Computed values

Calculations on Ba2TlNbO6 in I4/m with hybrid DFT (HSE06) yield a calculated band gap E_g of 3.65 eV.
Calculations on Rh3NiGa2 in P2/m (on the lattice of Rh3PtGa2) with HISS yield a net spin moment of 0.29 μB/atom.
Calculations on Ba2MgS2Cl2 in I4/mmm with DFT (PBEsol) yield a mean atomic volume of 26.9 Å3/atom.
Calculations on SiS2 in P3_221 (P = 4.5 GPa) with DFT (r2SCAN) yield a calculated minimum direct band gap of 2.720 eV.
With vdW-DF-cx, we obtain for Cu2Sb-type MnAlGe (-2% axial strain in the [001] direction) a net spin moment of 0.65 μB/atom. Measurements on MnAlGe (P4/nmm) find a net moment of 0.567 μB/atom (extrapolated to 0 K, by magnetisation measurements, on a single crystal).
With PET-OMat-S (machine-learned potential), we obtain for LaCuSb in P6_3/mmc a mean atomic volume of 24.8 Å3/atom.
With WC, we obtain for Hf2TiN2 in R-3m a D(E) averaged from about 0.2 eV below to about 0.2 eV above E_F of 0.496 states/eV per atom.
With r2SCAN+D3(BJ), we obtain for Zr3PtS4Se2Te2 in P1 a bulk elastic modulus of 30 GPa.
With DD-RSH-CAM, we obtain for CdHgZn3Te5 in Imm2 a calculated minimum direct band gap of 1.693 eV.
Calculations on FeIr3 in P4/mmm ((110)-plane biaxial strain: +1.2%) with AM05 yield a net spin moment of 0.00 μB/atom.
With DFT (r2SCAN), we obtain for Cu5Ge in Cmmm (with the lattice vectors of Cu5Si) (remark: without LO-TO splitting) an ω_max(Γ) of 256 1/cm.
With hybrid DFT (HSE06), we obtain for LuWO4 in P2/c ((010)-plane biaxial strain: +2.4%) a mean atomic volume of 12.1 Å3/atom.
With DFT (PBEsol), we obtain for HgAlPSe in R3m a ΔH_f of -0.37 eV/atom.
With DFT (PBEsol), we obtain for RbLaS2 in P-3m1 a mean atomic volume of 30.1 Å3/atom. Experimentally, RbLaS2 (R-3m) has a volume of 30.54 Å³/atom (293 K, diffraction).
With hybrid DFT (HSE06), we obtain for Ti2Cu in I4/mmm a D(E) averaged from about 0.2 eV below to about 0.2 eV above E_F of 0.319 states/eV per atom and an average Fermi velocity of 4.971 10⁵ m/s.
With DD-RSH-CAM, we obtain for RbY2InS4 in P-6m2 a calculated band gap E_g of 2.72 eV.
Calculations on ScCdPd4 in F-43m with MACE-MPA-0 (machine-learned potential) yield a mean atomic volume of 17.6 Å3/atom.
Calculations on TiTaC2 in R3m with DFT-LDA yield a D(E) averaged from about 0.2 eV below to about 0.2 eV above E_F of 0.451 states/eV per atom and an average Fermi velocity of 3.469 10⁵ m/s.
With DFT-LDA, we obtain for Ta4NbVC3 in P3m1 a calculated band gap E_g of 0.00 eV.
With DFT (PBEsol), we obtain for LaPdSi in P-6m2 a ΔH_f of -0.92 eV/atom.
With SevenNet-l3i5 (machine-learned potential), we obtain for HfZr2NbN4 in Pmmm a bulk elastic modulus of 258 GPa.
With hybrid DFT (HSE06), we obtain for NbMnFe in Imma a mean atomic volume of 12.5 Å3/atom.
With MS1, we obtain for LiTiRhGe in F-43m (remark: doubtful) a hole effective mass m_h* harmonically averaged over directions of 0.957 m_e.
With hybrid DFT (HSE06), we obtain for BaSrSeSO8 in P3m1 ((10-10)-plane biaxial strain: +1%) a calculated band gap E_g of 6.17 eV.